First-principles data

Task: estimate the HSE06+D3(BJ) result for HfTe<sub>2</sub> [No. 166].
Answer: density of states N(E) averaged over approximately E<sub>F</sub> ± 0.2 eV 0.164 states/eV per atom

Q: What does r2SCAN give for BaPtGa [No. 187]?
A: The density of states N(E) averaged over approximately E<sub>F</sub> ± 0.2 eV is 0.745 states/eV per atom, the average v<sub>F</sub> is 4.425 10⁵ m/s, the ħω_p (directional average) is 4.431 eV, the ω<sub>p</sub> (basal plane) is 4.937 eV, the ħω_p,c is 3.188 eV and the ⟨ρλ⟩ (orientational average) is 15.78 10⁻¹⁶ Ω m².

Task: estimate the HSE06 result for TiW<sub>3</sub> [No. 129].
Answer: density of states N(E) averaged over approximately E<sub>F</sub> ± 0.2 eV 0.703 states/eV per atom

Task: estimate the HSE06 result for TaVSi<sub>2</sub>Sb<sub>2</sub> [No. 99].
Answer: density of states N(E) averaged over approximately E<sub>F</sub> ± 0.2 eV 0.155 states/eV per atom, Voigt–Reuss–Hill shear modulus 119.8 GPa, polycrystalline Young's modulus (Hill) 284.3 GPa, C11 289.6 GPa, C12 80.89 GPa and C13 81.30 GPa

Q: What does HSE12s give for SrAu<sub>2</sub>As<sub>2</sub> [No. 139] (cell parameters taken from SrPd<sub>2</sub>As<sub>2</sub>)?
A: The density of states N(E) averaged over approximately E<sub>F</sub> ± 0.2 eV is 0.285 states/eV per atom.

Task: estimate the SCAN+rVV10 result for Heusler InLaAg<sub>2</sub>.
Answer: density of states N(E) averaged over approximately E<sub>F</sub> ± 0.2 eV 0.350 states/eV per atom and average v<sub>F</sub> 6.997 10⁵ m/s

Q: What does rev-vdW-DF2 give for CoNiAl2 [Cm]?
A: The density of states N(E) averaged over approximately E<sub>F</sub> ± 0.2 eV is 0.544 states/eV per atom and the average v<sub>F</sub> is 3.317 10⁵ m/s.

Task: estimate the LAK result for ordered Hf<sub>0.5</sub>Zr<sub>0.5</sub>Cu [No. 99].
Answer: density of states N(E) averaged over approximately E<sub>F</sub> ± 0.2 eV 0.550 states/eV per atom and average v<sub>F</sub> 4.473 10⁵ m/s

Q: What does optB86b-vdW give for In<sub>4</sub>AlP<sub>4</sub>Bi [No. 44]?
A: The density of states N(E) averaged over approximately E<sub>F</sub> ± 0.2 eV is 0.069 states/eV per atom.

As measured, MnAlGe (Cu2Sb type, P4/nmm) at ambient pressure has an ordered moment of 1.7 μB (for Mn, M(I) site).
Q: What does PBEsol give for C38-type MnAlGe (under 15 GPa)?
A: The density of states N(E) averaged over approximately E<sub>F</sub> ± 0.2 eV is 0.523 states/eV per atom, the spin polarisation in the vicinity of the Fermi level is -54.82 % and the largest local magnetic moment (spin contribution) is 1.698 μB.

Task: estimate the r2SCAN result for MgMn<sub>2</sub>P<sub>2</sub> [No. 164].
Answer: density of states N(E) averaged over approximately E<sub>F</sub> ± 0.2 eV 0.547 states/eV per atom, spin polarisation in the vicinity of the Fermi level -4.31 % and largest local magnetic moment (spin contribution) 2.757 μB

Experimentally, Fe3Ge (Pm-3m) has an ordered moment of 2.2 μB (for Fe, magnetization and Mossbauer spectroscopy).
Q: What does optB88-vdW give for Fe3Ge [Fm-3m]?
A: The density of states N(E) averaged over approximately E<sub>F</sub> ± 0.2 eV is 0.793 states/eV per atom, the average v<sub>F</sub> is 2.650 10⁵ m/s, the spin polarisation in the vicinity of the Fermi level is -22.53 % and the largest local magnetic moment (spin contribution) is 2.528 μB.

Q: What does MS-B86bl give for Ni<sub>7</sub>Al [No. 139] ((100) in-plane biaxial strain of +1.5%, no out-of-plane cell relaxation)?
A: The density of states N(E) averaged over approximately E<sub>F</sub> ± 0.2 eV is 0.943 states/eV per atom, the spin polarisation in the vicinity of the Fermi level is -54.12 % and the largest local magnetic moment (spin contribution) is 0.709 μB.

Task: estimate the r²SCAN+SOC result for NbIr<sub>2</sub> [No. 139].
Answer: density of states N(E) averaged over approximately E<sub>F</sub> ± 0.2 eV 1.230 states/eV per atom and average v<sub>F</sub> 2.740 10⁵ m/s

Q: What does LDA give for Sc<sub>2</sub>InN [No. 194]?
A: The density of states N(E) averaged over approximately E<sub>F</sub> ± 0.2 eV is 0.560 states/eV per atom.

Task: estimate the r²SCAN+rVV10 result for Co<sub>3</sub>Ag<sub>2</sub>Cu<sub>3</sub> [No. 156].
Answer: density of states N(E) averaged over approximately E<sub>F</sub> ± 0.2 eV 0.483 states/eV per atom, spin polarisation in the vicinity of the Fermi level -41.92 % and largest local magnetic moment (spin contribution) 2.000 μB

Q: What does PBEsol give for In<sub>2</sub>GaAs<sub>2</sub>Sb [No. 164] (+2.25% shear, axes [0001] and [1-100])?
A: The density of states N(E) averaged over approximately E<sub>F</sub> ± 0.2 eV is 0.471 states/eV per atom, the strain energy E<sub>s</sub> is 1.169 meV atom⁻¹ and the shear stress τ is 0.803 GPa.

Task: estimate the r2SCAN result for Mg4RhAg [P4/mmm].
Answer: density of states N(E) averaged over approximately E<sub>F</sub> ± 0.2 eV 0.267 states/eV per atom, ħω_p (directional average) 5.904 eV, ω<sub>p</sub> (basal plane) 6.161 eV, ħω_p,c 5.351 eV, ⟨ρλ⟩ (orientational average) 14.17 10⁻¹⁶ Ω m² and ab-plane ρ × λ 13.09 10⁻¹⁶ Ω m²

Q: What does LDA (VWN) give for Ti<sub>3</sub>Zn<sub>2</sub>Ga [No. 164] (cell parameters taken from Sc<sub>3</sub>Zn<sub>2</sub>Ga)?
A: The density of states N(E) averaged over approximately E<sub>F</sub> ± 0.2 eV is 1.144 states/eV per atom.

Q: What does PBEsol give for L12 PtNi<sub>3</sub> [No. 221] (under biaxial strain of +1% in the (110) plane)?
A: The density of states N(E) averaged over approximately E<sub>F</sub> ± 0.2 eV is 1.619 states/eV per atom, the average v<sub>F</sub> is 2.548 10⁵ m/s, the spin polarisation in the vicinity of the Fermi level is -63.83 %, the largest local magnetic moment (spin contribution) is 0.722 μB, the strain energy E<sub>s</sub> is 3.175 meV atom⁻¹ and the average of the two in-plane principal stresses (tension taken as positive) is 4.324 GPa.

Experimentally, unstrained VPt3 (phase not stated) has an ordered moment of 1 μB (for V, 1.7 K, atomically ordered).
Q: What does MN15-L give for Cu3Au-type VPt<sub>3</sub> (+1% uniaxial deformation along [111])?
A: The density of states N(E) averaged over approximately E<sub>F</sub> ± 0.2 eV is 1.018 states/eV per atom, the spin polarisation in the vicinity of the Fermi level is 68.13 % and the largest local magnetic moment (spin contribution) is 2.054 μB.

Task: estimate the r2SCAN result for WAlS<sub>4</sub> [No. 65].
Answer: density of states N(E) averaged over approximately E<sub>F</sub> ± 0.2 eV 0.582 states/eV per atom

Q: What does r²SCAN+D4 give for Sr<sub>2</sub>CuO<sub>3</sub> [No. 71] (under biaxial strain of +1% in the (010) plane)?
A: The density of states N(E) averaged over approximately E<sub>F</sub> ± 0.2 eV is 0.118 states/eV per atom.

Q: What does r2SCAN give for Co<sub>3</sub>Si [No. 194] (under biaxial strain of +3% in the (10-10) plane)?
A: The density of states N(E) averaged over approximately E<sub>F</sub> ± 0.2 eV is 0.979 states/eV per atom, the strain energy E<sub>s</sub> is 28.60 meV atom⁻¹ and the average of the two in-plane principal stresses (tension taken as positive) is 14.18 GPa.